First-principles data

PdAuSn4Sb4 (space group C222, #21), under uniaxial strain of +1.2% in the [010] direction | MACE-MPA-0 (machine-learned potential) | atomic volume 26 Å^3/atom
hcp Li (space group P63/mmc), +3.6% biaxial strain in the (11-20) plane | r2SCAN meta-GGA | atomic volume 22 Å^3/atom [expt.: unstrained Li (P63/mmc): volume = 21.34 Å³/atom (78 K, diffraction)]
Hf2ZrS3Se3 (space group P3m1, #156), ε_biax = +0.75% in the (0001) plane | r2SCAN+D3(BJ) | atomic volume 24 Å^3/atom
Ga5AlN4P2 (space group P3m1, #156), ε_biax = -1.5% in the (0001) plane | DFT (PBE) | atomic volume 14 Å^3/atom
Li2MnCoP2 (space group P-4m2, #115), ε_biax = +0.5% in the (001) plane | r2SCAN+rVV10 | atomic volume 13 Å^3/atom
Pb3H5Br (space group Cmc21), at 4.5 GPa | DFT (PBEsol) | atomic volume 15 Å^3/atom
Sn4S3Te (space group R-3m, #166) | r2SCAN meta-GGA | atomic volume 26 Å^3/atom
2H-carborundum, initial structure: wurtzite | SevenNet-0+D3(BJ) (machine-learned potential) | atomic volume 10 Å^3/atom [expt.: volume = 10.34 Å³/atom (diffraction)]
cubic AgMgF3 | DFT (PBE) | atomic volume 13 Å^3/atom
zinc-blende SiGe (space group F-43m) | DFT (PBEsol) | atomic volume 21 Å^3/atom
actinium dihydride (space group Fm-3m, #225), under uniaxial strain of -0.75% in the [111] direction | DFT (PBEsol) | atomic volume 17 Å^3/atom
CaMg4Y (space group P-6m2, #187), ε_biax = +0.8% in the (0001) plane | DFT (PBEsol) | atomic volume 27 Å^3/atom